Simulation summary

With r²SCAN, we obtain for cubic Mg₄SiGeO₈ (F4̄3m) a cell volume per atom of 9.7 Å³/atom.
With GGA-PBEsol, we obtain for cubic VRuIrGa (F4̄3m) a cell volume per atom of 13.4 Å³/atom.
Calculations on orthorhombic ordered Mg₀.₅Zn₀.₅Se (Pna2₁) with r2SCAN+rVV10 yield a cell volume per atom of 24.2 Å³/atom.
With MACE-MPA-0 (machine-learned potential), we obtain for monoclinic NbMoAs₄ (P2/m) a cell volume per atom of 17.6 Å³/atom.
Calculations on TaRu3 (P63/mmc) with rVV10 yield a cell volume per atom of 15.2 Å³/atom.
With MACE-MPA-0 (machine-learned potential), we obtain for rhombohedral Al₅P₂AsSb₂ (R3m) a cell volume per atom of 24.4 Å³/atom.
With PET-MAD-S 1.6 (machine-learned potential), we obtain for monoclinic Ta₁₀W (C2/m) a cell volume per atom of 17.9 Å³/atom.
With revM06, we obtain for monoclinic MgGaAlSe₂S₂ (C2) a cell volume per atom of 23.5 Å³/atom.
With r²SCAN, we obtain for Sn2GeN4 (Imma) a cell volume per atom of 12.1 Å³/atom.
With MACE-MPA-0 (machine-learned potential), we obtain for monoclinic FeRu₂Co₅Ni₂ (Cm) a cell volume per atom of 11.6 Å³/atom.
With MACE-MPA-0 (machine-learned potential), we obtain for Mn5ZnGa2 (I4/mmm) a cell volume per atom of 13.2 Å³/atom.
Calculations on monoclinic Sr₂InNbO₆ (P2₁/c) with GGA-PBEsol yield a cell volume per atom of 13.3 Å³/atom. In the lab, Sr2InNbO6 (P21/c) shows a volume of 13.35 Å³/atom (diffraction).
With GGA-PBEsol, we obtain for hexagonal GdCuCd (P6̄2m) a cell volume per atom of 20.4 Å³/atom.
Calculations on FePtNi4 (P2/m) with r2SCAN+rVV10 yield a cell volume per atom of 11.6 Å³/atom.
With MACE-MPA-0 (machine-learned potential), we obtain for rhombohedral Pd₂NiSn₄ (R3̄m) a cell volume per atom of 21.1 Å³/atom.
With GGA-PBEsol, we obtain for rhombohedral Sc₂Rh₄ZnSn (R3̄m) a cell volume per atom of 15.3 Å³/atom.
With optPBE-vdW, we obtain for Co3OsGa (Cm) a cell volume per atom of 12.0 Å³/atom.
Calculations on SnSCNF (Pnma) with r2SCAN+rVV10 yield a cell volume per atom of 19.3 Å³/atom.
With PET-OMAD-S+D3(BJ) (machine-learned potential), we obtain for Cu4Cd2SnSiS2Se6 (Cm) a cell volume per atom of 21.3 Å³/atom.
Calculations on cubic Ta₃In (Pm3̄n) with GGA-PBEsol yield a cell volume per atom of 18.2 Å³/atom.
Calculations on cubic Rb₂WBr₆ (Fm3̄m) with r²SCAN yield a cell volume per atom of 32.2 Å³/atom. Experimentally, it has a volume of 32.06 Å³/atom (diffraction).
Calculations on monoclinic Ni₂AgSn₄ (C2/m) with GGA-PBEsol yield a cell volume per atom of 19.5 Å³/atom.
Calculations on Sc4C2STe (Amm2) with GGA-PBEsol yield a cell volume per atom of 16.2 Å³/atom.
Calculations on orthorhombic K₄Ag₂Au₂SeS₃ (Imm2) with GGA-PBEsol yield a cell volume per atom of 24.9 Å³/atom.
With LDA, we obtain for triclinic Zr₄I₄Br₃Cl (P1) a cell volume per atom of 26.9 Å³/atom.
Calculations on Ag2SnSe3 (Cmc21) with PET-OMat-S (machine-learned potential) yield a cell volume per atom of 28.7 Å³/atom.
Calculations on monoclinic K₂Ir₂Te₃Se (Cm) with r²SCAN yield a cell volume per atom of 26.9 Å³/atom.
Calculations on Ni2Se3 (R-3c) with GGA-PBEsol yield a cell volume per atom of 16.7 Å³/atom.
Calculations on hexagonal Li₂Ba₂SbBi (P6̄m2) with LDA yield a cell volume per atom of 30.5 Å³/atom.
With r2SCAN+SOC, we obtain for orthorhombic In₅Al (Cmmm) a cell volume per atom of 24.8 Å³/atom.
Calculations on Hf9Ti3Ga4N2 (I4mm) with r²SCAN yield a cell volume per atom of 17.3 Å³/atom.
With PET-MAD-S 1.6 (machine-learned potential), we obtain for Ti4C3Sb (C2/m) a cell volume per atom of 12.6 Å³/atom.